Calculated properties

Crystal, Space group, System, Theory, Remark, Result, experimental value
2H-SiC, -, uniaxial strain ε = -0.5% along [112̄0], PBEsol, without LO-TO splitting, highest zone-center phonon 828 cm⁻¹, "unstrained SiC (3C (zinc blende), F-43m): highest zone-centre phonon 797.5 cm⁻¹ (292 K, FTIR reflectance)"
Hf₂Nb, P3̄m1, -, PBEsol, -, calculated band gap 0.00 eV, -
SrSn₂Sb₂, P3̄m1, -, RPBE, -, density of states within about 0.2 eV of the Fermi level 0.529 states/eV per atom, -
Na₂TaNbO₆, R3̄, -, PBEsol, -, volume 11.8 Å³ per atom, -
PdNiSi, F-43m, -, PBEsol, -, volume 14.1 Å³ per atom, -
Ca₆SiGeO₂, Imm2, uniaxial strain ε = +2.4% along [100], PBE, -, volume 21.6 Å³ per atom, -
Mg₃Cd₄SeTe₆, Cm, (001) plane strained biaxially by +2%, PBEsol+D3, -, volume 32.0 Å³ per atom, -
YNbO₄, Imm2, -, SevenNet-0 (machine-learned potential), -, bulk modulus 92 GPa, -
CaCrF4, I4/mcm, no spin, PBEsol, -, energy relative to the ferromagnetic start 3069 meV per Cr atom, -
ordered W₀.₇₅Mo₀.₂₅O₃, Pmm2, uniaxial strain ε = +0.8% along [010], PBE, doubtful, hole mass (harmonic mean over directions) 1.706 m_e, -
Rb₃K₃Ag₂O₂, P4̄m2, -, PBE, -, lowest optical phonon at the zone centre (negative if imaginary) 34.35 cm⁻¹, -
ordered Hf₀.₂₅Zr₀.₇₅S₂, P4̄3m, -, PBEsol, without LO-TO splitting, highest zone-center phonon 381 cm⁻¹, -
Nb4AsP3, Cc, Cc order with 38% unlike pairs, PBEsol, -, energy relative to the C2 order -5.284 meV/atom, -
wurtzite MgTe, P6₃mc, (0001) plane strained biaxially by -1.5%, PBE, without LO-TO splitting, highest zone-center phonon 263 cm⁻¹, -
AuBiF4, Cmmm, -, rev-vdW-DF2, -, volume 19.2 Å³ per atom, -
cubic CsPbBr3, Pm-3m, -, PBEsol, -, hole mass (harmonic mean over directions) 0.131 m_e, CsPbBr3 (Pnma): hole mass 0.26 m_e (angle-resolved photoelectron spectroscopy)
Sn₂Pb₃CGe₄, Imm2, -, r2SCAN, -, formation energy 0.45 eV per atom, -
ordered W₀.₂₅Mo₀.₇₅S₂, P6̄m2, -, rev-vdW-DF2, -, lowest optical phonon at the zone centre (negative if imaginary) 21.08 cm⁻¹, -
WC-type TaAs, -, (0001) plane strained biaxially by -1.5%, PET-MAD-S 1.6 (machine-learned potential), -, "energy relative to the unstrained cell 5.814 meV/atom; mean in-plane stress, positive in tension -3.678 GPa", -
NaCr₂NbO₆, R3, -, PBE+U, -, lattice constant a 5.268 Å; lattice constant c 14.12 Å, -
Sr₂ScTaO₆, P4/mmm, -, SevenNet-0 (machine-learned potential), without LO-TO splitting, highest zone-center phonon 772 cm⁻¹, -
WRe₃O₁₂, Pmm2, -, rVV10, -, volume 12.6 Å³ per atom, -
Zr₂VN, P6₃/mmc, -, RPBE, doubtful: it includes the strain energy of another functional's geometry, formation energy -0.67 eV per atom, -
ordered Ga₀.₂₅Al₀.₇₅N, P4̄m2, (110) plane strained biaxially by -3.6%, HSE06@PBE, -, calculated smallest direct gap 4.477 eV, "Ga0.25Al0.75N (alloy, wurtzite, P63mc): band gap 5.25 eV (film, 300 K, deep-UV photoluminescence)"
B20 MnGe, -, -, PBEsol, -, lattice constant a 4.682 Å; density 8.256 g/cm³; mean distance to the nearest neighbour 2.386 Å, "a = 4.795 Å (cubic B20, 300 K, synchrotron powder X-ray diffraction)"
ordered Sc₀.₂₅Al₀.₇₅N, Pm3̄m, pressurized to 8 GPa, r2SCAN, without LO-TO splitting, highest zone-center phonon 755 cm⁻¹, -
LiCrAsI, P3m1, -, PBEsol+U, -, lowest optical phonon at the zone centre (negative if imaginary) 84.81 cm⁻¹, -
Mg2AsBr, R3m, at 8 GPa, GW (G0W0 from PBEsol), -, calculated smallest direct gap 1.043 eV, -
HfNi₆Ge₃Si₃, P6̄m2, (0001) plane strained biaxially by -1.5%, PET-MAD-S 1.6 (machine-learned potential), -, "energy relative to the unstrained cell 5.560 meV/atom; mean in-plane stress, positive in tension -4.906 GPa", -
Hg₂Cd₃S₄Se, R3m, -, HSE06, -, calculated band gap 0.81 eV, -
rhombohedral Ba₂BiTaO₆, -, (0001) plane strained biaxially by +1%, PBE, -, strain normal to the (0001) plane -0.901 %, -
Zr₃NbSe₈, Pmm2, -, GFN1-xTB (tight binding), doubtful: it relaxed to a cell whose proportions differ from the given one's by over 8%, calculated band gap 0.00 eV, -